DFT results

Q: What does HSE give for a neutral native La interstitial in Sr₂LaNbN₄ [#31] (32-atom simulation cell)?
A: The computed largest gap near E_F is 1.671 eV, the computed energy separation between the highest filled and lowest empty states is 0.202 eV, the net spin magnetic moment per cell is 3 μB and the largest local spin magnetic moment μ_spin is 0.104 μB.

Task: estimate the HLE17 result for PbS [P63/mmc].
Answer: computed minimum direct band gap 0.817 eV
In the lab, PbS (rocksalt, Fm-3m) shows a smallest direct gap of 0.41 eV (300 K).

Q: What does r²SCAN give for an ultrathin sheet of HfTiSSe₃ [#6] (2-layer stack)?
A: The CBM depth below vacuum is 5.50 eV.

Task: estimate the r²SCAN result for a W-for-Hf substitution in HfMoGe [#157] (1/9 substitution).
Answer: cell length a 7.108 Å, lattice constant c 3.453 Å, doped-site bond distance d_avg, averaged over the 11 nearest neighbours 2.857 Å and per-atom volume change ΔV/V_0 -1.321 %

Q: What does GGA-PBEsol give for CdSiO3 [R-3]?
A: The volume per atom is 10.4 Å³/atom.
Experiment gives CdSiO3 (P21/c) a volume of 12.62 Å³/atom (293 K, diffraction).

Q: What does optB88-vdW give for neutral Se on the Te site (site 2 of 4) in In₆GaTe₄Se₃ [#8] (42-atom supercell, elemental reference states) (remark: doubtful: it includes the strain energy of another functional's geometry)?
A: The defect formation enthalpy ΔH_f is -0.47 eV.

Task: estimate the r²SCAN+rVV10 result for a Pt-for-Al substitution in Co₂AlSi₂ [#164] (1/6 substitution).
Answer: average DOS within approximately ±0.4 eV of the Fermi level 0.423 states/eV per atom

Task: estimate the MACE-MPA-0 (machine-learned potential) result for SrCa₄Au₂ [#11].
Answer: bulk modulus K 25 GPa